Simulation summary

PET-MAD-S 1.6 (machine-learned potential) run on B6N2P2SbAs (P1) (remark: without LO-TO splitting) finished: maximum zone-center phonon frequency (no LO-TO splitting) = 1342 cm⁻¹
BEEF-vdW run on Pb3Si5 (Pmm2) finished: DOS near EF (about ±0.4 eV) = 0.296 states/eV per atom
HSE06 run on lithium peroxide (P-6m2), +4.5% shear strain between [0001] and [11-20] finished: theoretical smallest direct gap = 4.659 eV, strain energy = 0.519 meV per atom, shear stress σs = 0.425 GPa; vs measured: unstrained LiO (P63/mmc): optical gap 3.0 eV (powder, 295 K, UV/Vis diffuse reflectance)
r2SCAN run on LaYSi2 (Amm2), on the lattice of CaLaSi2 finished: λ = 0.364, electron mean free path at 300 K = 4.690 nm
HSE06 run on Ru3W5 (Pm) finished: theoretical band gap = 0.00 eV
PBEsol run on AuCuPd8 (Cmmm) finished: speed of sound (longitudinal, polycrystalline) = 4.558 km/s, transverse elastic wave velocity in the polycrystal = 1.992 km/s, θD from elastic constants = 274.6 K
PBEsol run on Pt4CrV (Pmmm) finished: lowest zone-center optical phonon frequency (negative if imaginary) = 73.61 cm⁻¹
B3PW91 run on Cd6SeTe5 (P-4m2), on the lattice of Hg6SeTe5 finished: theoretical band gap = 1.74 eV
HISS run on HfZrCN (I41md) finished: cell volume per atom = 12.1 Å³/atom
HSE06 run on Sr3Ba3P3ICl2 (Cm), -2.4% biaxial strain in the (001) plane (remark: without LO-TO splitting) finished: maximum zone-center phonon frequency (no LO-TO splitting) = 258 cm⁻¹
HSE06 run on AgCuF6 (R-3) finished: lowest zone-center optical phonon frequency (negative if imaginary) = 119.3 cm⁻¹
MACE-MPA-0 (machine-learned potential) run on Pb4STe3 (C2/m) finished: cell volume per atom = 33.3 Å³/atom